Computed values

vanadium tungsten cobalt germanide V3WCo4Ge4 (Pm) by AM05 (remark: doubtful: it includes the strain energy of another functional's geometry) → formation energy -0.31 eV atom⁻¹
Hf3Ta2Se9Te (P3m1) by HSE06 → mean density of states in a window of roughly ±0.4 eV centred on EF 0.271 states/eV per atom
Au2Rh2Ca4CN (I4/mmm) by PBEsol → mean density of states in a window of roughly ±0.2 eV centred on EF 0.270 states/eV per atom
CaLa2CoBi intermetallic (Imma), -1% biaxial strain parallel to (001) by PBEsol → atomic volume 27.9 A^3/atom
Ga2AlB2As5 (Cm), +1% biaxial strain in the (010) plane by r2SCAN → length of lattice vector a 19.95 Å, cell parameter along the b axis 3.725 Å, cell length c 5.352 Å, ρ_calc 4.874 g/cm^3, average distance from each atom to its closest neighbor 2.229 Å, minimum first-shell coordination distance d_min of B 2.109 Å
TaPt6Sn intermetallic (P4/mmm), -1.5% biaxial strain parallel to (001) by LDA → mean density of states in a window of roughly ±0.2 eV centred on EF 0.578 states/eV per atom
Hg3Mg2S4Se (I-4m2) by PBE0 → computed band gap 2.08 eV
lithium gallium manganese oxide LiGaMn2O6 (R3), ferromagnetic by PBEsol → atomic volume 9.1 A^3/atom
Bi6O8S (R-3) by LAK (remark: doubtful: it includes the strain energy of another functional's geometry) → formation energy -1.26 eV atom⁻¹
Pb4Mg2Se5Te (P-3m1) by r2SCAN → elastic Debye temperature θD 222.5 K
stannite CdCu2SiTe4 by PET-OMat-S (machine-learned potential) → atomic volume 28.7 A^3/atom
Ca2Au5Al2 intermetallic (P4/mmm) by rSCAN (remark: doubtful: it includes the strain energy of another functional's geometry) → formation energy -0.62 eV atom⁻¹
Ta2Nb9 intermetallic (C2/m), +4.5% [001] uniaxial strain by LDA → mean density of states in a window of roughly ±0.4 eV centred on EF 1.375 states/eV per atom
Sn3TaS4Te4 (Pm) by r2SCAN+D3(BJ) → computed band gap 0.00 eV
C10H8BCl2N2 (P-1) by PET-MAD-S 1.6+D3(BJ) (machine-learned potential) → atomic volume 11.3 A^3/atom [expt.: volume 11.18 Å³/atom (100 K, diffraction)]
RuIn3 intermetallic (P4_2/mnm), +3% biaxial strain parallel to (110) by HSE06 → computed band gap 0.44 eV